DFT results

W2N3 in P63/mmc (+1.2% uniaxial strain along [0001]) was studied in HSE06+D3(BJ), where its near-Fermi-level density of states (DOS, window half-width ≈ 0.2 eV) equals 0.273 states/eV per atom, its ΔE vs. the undeformed cell equals 0.742 meV/atom and its uniaxial normal stress (compression negative) equals 1.646 GPa. Within r²SCAN+D3(BJ), C8H18N2O4 in No. 12 (at 3 GPa) is found to have a lattice parameter along the a axis of 13.22 Å, a b of 6.253 Å, a cell length c of 5.546 Å, a crystallographic density Dx of 1.530 g/cm3, an average nearest-neighbor distance of 1.115 Å and a distance from hydrogen to the closest atom in its first coordination shell of 1.056 Å. Measurements on C8H18N2O4 (C2/m) find a = 13.17, b = 7.182, c = 5.798 Å (single crystal, 298 K, single-crystal X-ray diffraction, on the paper's own axes). Within r²SCAN+rVV10, NiAs-type vanadium monosulfide is found to have a heat of formation of -1.09 eV per atom. As measured, VS (P63/mmc) has a formation enthalpy of -188 kJ/mol (B8, 298 K). Within PET-OMAD-S (machine-learned potential), AuNiSn in No. 189 (+0.8% biaxial strain in the (11-20) plane) is found to have a ΔE vs. the undeformed cell of 0.598 meV/atom and a mean biaxial stress (tension positive) of 0.702 GPa. Within HSE06, Nb3GaC2 in No. 194 is found to have a theoretical bandgap energy of 0.00 eV. Within MACE-MPA-0 (machine-learned potential), Ti3Ru4Ir2Al3 in No. 164 is found to have an arithmetic mean of the Voigt and Reuss shear moduli of 116.8 GPa, a VRH-averaged elastic modulus E of 301.2 GPa, a single-crystal elastic constant C11 of 389.1 GPa, a single-crystal elastic constant C12 of 162.1 GPa, a single-crystal elastic constant C13 of 162.8 GPa and a single-crystal elastic constant C33 of 392.6 GPa. Within evGW@r²SCAN, KTlO in No. 12 is found to have a theoretical bandgap energy of 2.44 eV. LaScO3 (lanthanum scandate) in No. 156 was studied in SevenNet-0 (machine-learned potential), where its mean atomic volume equals 14.3 A^3/atom. In the lab, LaScO3 (Pnma) shows a volume of 13.31 Å³/atom (diffraction). Within evGW0@r²SCAN, Mo3Se4Te2 in No. 156 (at 2 GPa) is found to have a theoretical minimum direct band gap of 1.203 eV. Within DSH, C2F6Zn in No. 14 (at 2 GPa) is found to have a theoretical minimum direct band gap of 10.67 eV. Within HLE16, RbAu2As in No. 63 (on the lattice of CsAu2As) is found to have a theoretical minimum direct band gap of 1.131 eV. Within SevenNet-0 (machine-learned potential), Hf6Co4Si3Ge3 in Amm2 is found to have a heat of formation of -0.78 eV per atom. Nb8Fe in No. 69 (at 8 GPa) was studied in r²SCAN+rVV10, where its mean atomic volume equals 16.3 A^3/atom. Within r²SCAN, Ta5B6 in No. 65 is found to have a near-Fermi-level density of states (DOS, window half-width ≈ 0.4 eV) of 0.241 states/eV per atom. LaYScAlO6 in No. 146 was studied in MACE-MPA-0+D3(BJ) (machine-learned potential), where its lowest zone-center optical phonon frequency (negative if imaginary) equals 118.8 1/cm. Within PBEsol+SOC, Sc4HfCd5 in No. 123 is found to have a theoretical bandgap energy of 0.00 eV.